cubic magnesium peroxide (MgO2) (Pa-3) by r2SCAN+D3(BJ) => formation energy -1.9 eV atom⁻¹ [expt.: formation enthalpy = -2.152 eV/atom (298 K)]
cubic SnCdRhRu (F-43m) by r²SCAN => formation energy -0.2 eV atom⁻¹
tetragonal PdNiPt4Cr2 (I4/mmm) by r²SCAN => formation energy -0.3 eV atom⁻¹
K2NaLiZn2O4 (Cm) by MACE-MPA-0 (machine-learned potential) => formation energy -1.5 eV atom⁻¹
cubic RhRuP (F-43m) by PBEsol => formation energy -0.6 eV atom⁻¹
tetragonal Al2NbTi (P4/mmm) by HSE06 (remark: doubtful: it includes the strain energy of another functional's geometry) => formation energy -0.4 eV atom⁻¹
tetragonal TeSe2 (P4_12_12) by PBEsol => formation energy 0.1 eV atom⁻¹
tetragonal Pd4Zr3As4 (I-42m) by r²SCAN => formation energy -0.8 eV atom⁻¹
monoclinic Sc2Ba2O5 (C2/m) by PBEsol => formation energy -3.2 eV atom⁻¹
tetragonal lead scandium tantalate (Pb2ScTaO6) (P4/mmm) by PBEsol => formation energy -2.4 eV atom⁻¹
CoNi2InSb (P3m1) by r²SCAN => formation energy 0.0 eV atom⁻¹
LiAs3O8 (C2/m) by PBEsol => formation energy -1.3 eV atom⁻¹
orthorhombic ordered ZrTe0.5Se0.5 (Imma) by HSE06 => formation energy -1.2 eV atom⁻¹
orthorhombic Ir2VTaO8 (Immm) by SCAN (remark: doubtful: it includes the strain energy of another functional's geometry) => formation energy -1.9 eV atom⁻¹
LuGaTe3 (Cmc21) by r2SCAN+D3(BJ) => formation energy -1.0 eV atom⁻¹
rhombohedral Zn2BeCdS4 (R3m) by PET-OMat-S (machine-learned potential) => formation energy -0.8 eV atom⁻¹
SrPbF6 (Fm-3m) by TPSS (remark: doubtful: it includes the strain energy of another functional's geometry) => formation energy -2.7 eV atom⁻¹
cubic AlCuNiIr (F-43m) by RPA@r2SCAN => formation energy -0.4 eV atom⁻¹
Sr2Ca4TeS5 (C2) by rev-vdW-DF2 (remark: doubtful: it includes the strain energy of another functional's geometry) => formation energy -2.2 eV atom⁻¹
monoclinic Au5Ta (C2/m) by MACE-MPA-0 (machine-learned potential) (remark: doubtful: it relaxed to a cell whose proportions differ from the given one's by over 8%) => formation energy 0.0 eV atom⁻¹
rhombohedral ordered Cd0.25Hg0.25Zn0.5S (R3m) by PBEsol => formation energy -0.6 eV atom⁻¹
tetragonal ZnPd5Hf (P4/mmm) by HSE06 => formation energy -0.8 eV atom⁻¹
orthorhombic copper indium sulfide (CuInS2) (Pmn2_1) by HSE06 (remark: doubtful: it includes the strain energy of another functional's geometry) => formation energy -0.6 eV atom⁻¹ [expt.: CuInS2 (I-42d): formation enthalpy = -221.7 kJ/mol]
monoclinic calcium carbonate (CaCO3) (C2/m) by vdW-DF-cx (remark: doubtful: it includes the strain energy of another functional's geometry) => formation energy -2.3 eV atom⁻¹ [expt.: CaCO3 (limestone (calcite), R-3c): formation enthalpy = -1206.9 kJ/mol (298.15 K)]
cubic ordered Hf0.75Ti0.25Zn (Im-3m) by SevenNet-l3i5 (machine-learned potential) => formation energy -0.2 eV atom⁻¹
tetragonal SnZrHf (I4mm) by LDA => formation energy -0.4 eV atom⁻¹
AuMg4 (I4/mmm) by AM05 => formation energy -0.2 eV atom⁻¹
tetragonal Al2AuAgLa8 (I4/mmm) by r²SCAN => formation energy -0.3 eV atom⁻¹
orthorhombic Au3Mo (Pmmn) by r2SCAN-L (remark: doubtful: it includes the strain energy of another functional's geometry) => formation energy 0.4 eV atom⁻¹
trigonal Zr3Se4Te2 (P-3m1) by HSE06+D3(BJ) => formation energy -1.4 eV atom⁻¹
tetragonal AgMgSc4 (P4/mmm) by PBEsol => formation energy -0.1 eV atom⁻¹
cubic GaIrRuV (F-43m) by PBEsol => formation energy -0.4 eV atom⁻¹